First-principles data

Lu3Zr2N4 [P-3m1] was studied in OFR2, where its volume per atom equals 14.1 Å3/atom.

Within PBEsol, CuInS2 (copper indium disulfide) [R3m] is found to have a volume per atom of 20.8 Å3/atom. In experiments on CuInS2 (I-42d), the volume is 21.20 Å³/atom (diffraction).

Within r2SCAN, RbCrSe2 [R3m] is found to have a volume per atom of 26.8 Å3/atom.

Within MS0, Fr2Rb6TeSe3 [Fmm2] is found to have a volume per atom of 48.4 Å3/atom.

ZrSnO4 [P2_1/c] was studied in PBEsol (remark: doubtful: two programs disagree under PBEsol), where its volume per atom equals 12.5 Å3/atom.

Mo2Rh [Fd-3m] was studied in rev-vdW-DF2, where its volume per atom equals 15.6 Å3/atom.

Cr3N2 [R-3m] (-0.8% uniaxial strain along [1-100]) was studied in MACE-MPA-0 (machine-learned potential), where its volume per atom equals 8.8 Å3/atom.

Within HSE06, Fe2Al3Ga [C2] is found to have a volume per atom of 12.4 Å3/atom.